DFT results

r2SCAN+SOC gives a neutral zinc-on-scandium antisite defect in Sr-Sc-Pt-Zn compound Sr$_{2}$ScPt$_{4}$Zn$_{3}$ [P-4m2] (40-atom supercell) an average DOS within approximately ±0.4 eV of the Fermi level of 0.365 states/eV per atom.
vdW-DF gives Ba$_{2}$Ir$_{3}$O$_{8}$ (barium iridium oxide) [C2/m] (remark: doubtful: the average over energy may be far from the value at the Fermi level itself, and can even change the other way) an average DOS within approximately ±0.4 eV of the Fermi level of 0.468 states/eV per atom.
DFT-r2SCAN predicts that orthorhombic FeLaO$_{3}$ has an average DOS within approximately ±0.4 eV of the Fermi level of 0.154 states/eV per atom, a spin polarization near the Fermi level of -26.30 % and a max. atomic spin moment m$_{s}$ of 4.058 μB. Experimentally, it has an ordered moment of 3.9 μB (orthorhombic perovskite, for Fe).
DFT-PBEsol predicts that a neutral vacant titanium site in Ti$_{3}$AuC (titanium gold carbide) [Pm-3m] (40-atom supercell) has an average DOS within approximately ±0.4 eV of the Fermi level of 0.762 states/eV per atom.
DFT-PBEsol gives As substituting for Sb (4-fold site) in Ru9Zn7Sb8 [Fm-3m] (1 in 8) an average DOS within approximately ±0.4 eV of the Fermi level of 0.582 states/eV per atom.
vdW-DF3-opt1 gives the Y-Cu-Ag-Al compound Y$_{3}$CuAg$_{2}$Al$_{3}$ [P-62m] an average DOS within approximately ±0.4 eV of the Fermi level of 0.561 states/eV per atom.
r2SCAN+SOC predicts that a neutral rhodium-on-silicon antisite defect in ScRh$_{2}$Si (scandium rhodium silicide) [I4/mmm] (32-atom supercell) has an average DOS within approximately ±0.4 eV of the Fermi level of 0.307 states/eV per atom.
BEEF-vdW predicts that TiCo3Al2 [P4/mmm] has an average DOS within approximately ±0.4 eV of the Fermi level of 0.607 states/eV per atom, a spin polarization near the Fermi level of 26.88 % and a max. atomic spin moment m$_{s}$ of 0.475 μB.
BEEF-vdW gives an iridium dopant on a rhodium site in CaYRh$_{4}$Ge$_{4}$ (calcium yttrium rhodium germanide) [Cmmm] (1 of 12 replaced) an average DOS within approximately ±0.4 eV of the Fermi level of 0.471 states/eV per atom.
DFT-PBEsol gives a vanadium dopant on a niobium site (8-fold site) in Nb-Ru-In compound Nb$_{3}$Ru$_{4}$In [R-3m] (1 of 12 replaced) an average DOS within approximately ±0.4 eV of the Fermi level of 0.978 states/eV per atom, a spin polarization near the Fermi level of 5.92 %, a cell spin magnetic moment of 1.499 μB and a max. atomic spin moment m$_{s}$ of 0.973 μB.
DFT-PBEsol gives the Cu-Al compound CuAl$_{4}$ [I4/mmm] an average DOS within approximately ±0.4 eV of the Fermi level of 0.318 states/eV per atom.
HISS predicts that a neutral silver-on-tellurium antisite defect in Sc$_{6}$AgTe$_{2}$ (scandium silver telluride) [P-62m] (27-atom supercell) has an average DOS within approximately ±0.4 eV of the Fermi level of 0.744 states/eV per atom.